With SOGGA, we obtain for HfZn [P4/nmm] a calculated electronic band gap of 0.0 eV.
Calculations on D022 NbAl3 with rSCAN yield a calculated electronic band gap of 0.0 eV. In the lab, NbAl3 (tI8 (Al3Ti type), I4/mmm) shows a band gap of 0 eV (a metal, no gap).
Calculations on Cd2C [No. 225] with HSE06 hybrid DFT yield a calculated electronic band gap of 0.0 eV.
With DFT (PBEsol), we obtain for Al3PAs2 [No. 156] (under an applied pressure of 6 GPa) a calculated electronic band gap of 1.1 eV.
Calculations on Ba3SiO [No. 74] (under an applied pressure of 4.5 GPa) with HSE06 hybrid DFT yield a calculated electronic band gap of 0.3 eV. Experiment gives Ba3SiO (orthorhombic inverse perovskite, Pnma) at ambient pressure a band gap of 0.62 eV (ceramic, 300 K, diffuse reflectance).
Calculations on chalcopyrite CdSnP2 with HSE06 hybrid DFT yield a calculated electronic band gap of 1.2 eV. Measurements on it find a band gap of 1.15 eV (chalcopyrite).
Calculations on CdI2-type HfSe2 (ε_[1-100] = -0.8%, uniaxial) with DD-PBE0 yield a calculated electronic band gap of 0.9 eV. In experiments on unstrained HfSe2 (CdI2 type, P-3m1), the band gap is 1.13 eV (indirect, optical absorption).
With HSE06 hybrid DFT, we obtain for NaLi2Ac3Sb3H3 [No. 146] a calculated electronic band gap of 1.5 eV.